Simulation summary

compound  symmetry  case  theory  remark  result  experimental value
Sc4BiAs2Te  No. 65  -  HSE06  -  volume 23.2 Å^3/atom  -
Zr2TaNbGe2  Immm  -  PET-OMat-S (machine-learned potential)  -  Voigt–Reuss–Hill shear modulus 63.25 GPa; aggregate Young's modulus Y (VRH) 165.9 GPa; νH 0.312; longitudinal wave speed cL in a polycrystal 5.112 km s⁻¹; polycrystalline transverse sound velocity 2.673 km s⁻¹; θD from elastic constants 334.8 K  -
BaAgSeF  No. 129  -  r²SCAN  -  theoretical Eg 1.74 eV  -
CoPdNi4  No. 65  +2.25% (001) biaxial strain  WC  -  magnetic moment 0.79 μB/atom  -
Na3Li3TePo2  No. 44  -  r²SCAN  -  longest Na bond length in the first coordination shell 3.617 Å  -
HfSiO4  I41/amd  -  mBEEF  -  volume 10.6 Å^3/atom  volume = 10.73 Å³/atom (diffraction)
HfNb2CN2  No. 71  in the unit cell of HfZr2CN2  HSE06  -  DOS within ~0.2 eV of EF 0.249 states/eV per atom  -
Nb4B2SnTe  No. 187  -  PBEsol  without LO-TO splitting  top zone-centre optical mode 637 1/cm  -